Calculated properties

[PBEsol] In2Ga2P3As (Pmm2), -2% uniaxial strain along [100]: average volume per atom = 23.0 Å^3/atom
[PW91] barium monosilicide (Cmcm): average volume per atom = 31.6 Å^3/atom; vs expt.: volume 30.97 Å³/atom (diffraction)